formula & space group & case & theory & result & measured \\
\hline
C$_{4}$H$_{12}$F$_{4}$O$_{2}$Te$_{2}$Ge$_{2}$ & P-1 & pressure: 4.5 GPa & optB88-vdW & calculated minimum direct band gap 3.323 eV & - \\
silicon dioxide & P6$_{3}$22 & -0.8% uniaxial deformation along [11-20] & DFT-LDA & calculated minimum direct band gap 5.449 eV & unstrained SiO2 (P42/mnm): optical gap = 8.75 eV (single crystal, 290 K, optical absorption threshold) \\
In$_{3}$VO$_{7}$ & R3m & - & GW (G₀W₀@r²SCAN) & calculated minimum direct band gap 4.296 eV & - \\
Mg3Hg4Se2Te5 & R3m & on the lattice of Cd3Hg4Se2Te5 & HSE06 hybrid DFT & calculated minimum direct band gap 0.482 eV & - \\
LiO2I & Cmcm & - & HSE06+D3(BJ) & calculated minimum direct band gap 3.198 eV & - \\
silicon mononitride & Pnnm & pressure: 8 GPa & DFT (PBEsol) & calculated minimum direct band gap 1.950 eV & - \\
Pb$_{3}$HgS$_{3}$Se & R3m & - & TASK & calculated minimum direct band gap 1.434 eV & - \\
RbZn$_{4}$As$_{3}$ & P4/mmm & (001) biaxial strain, ε = +0.5% & HSE06 hybrid DFT & calculated minimum direct band gap 0.580 eV & unstrained RbZn4As3 (P4/mmm): band gap = 0.58 eV (polycrystal, Arrhenius fit of intrinsic resistivity above 595 K) \\
Ga$_{2}$SeS & - & ultrathin sheet & LDA+SOC & calculated minimum direct band gap 2.114 eV & - \\
Sr$_{2}$CdZnO$_{2}$Se$_{2}$ & P3m1 & with the lattice vectors of Sr$_{2}$CdZnO$_{2}$S$_{2}$ & HSE06 hybrid DFT & calculated minimum direct band gap 2.786 eV; directionally averaged hole effective mass (harmonic mean) 0.468 m0; arithmetic mean of the Voigt and Reuss shear moduli 29.89 GPa; E$_{Hill}$ 79.75 GPa; elastic stiffness constant C$_{11}$ 126.1 GPa; elastic stiffness constant C$_{12}$ 69.20 GPa & - \\
In7GaTe3Se5 & P3m1 & at 3 GPa & PBEsol0 & calculated minimum direct band gap 1.206 eV & - \\
C3H2F6O4S2 & P21 & at 1 GPa & DFT-LDA & calculated minimum direct band gap 5.429 eV & - \\
MgS2O7 & P-1 & - & HSE06 hybrid DFT & calculated minimum direct band gap 7.755 eV & - \\
kesterite CZGS & - & - & r²SCAN+D3(BJ) & calculated minimum direct band gap 1.090 eV & band gap = 2.07 eV (300 K, optical transmission) \\
Ga$_{3}$AuO$_{6}$ & P-1 & - & HSE06 hybrid DFT & calculated minimum direct band gap 3.246 eV & - \\
potassium tetrathioarsenate & I-42m & - & r²SCANh & calculated minimum direct band gap 3.359 eV & - \\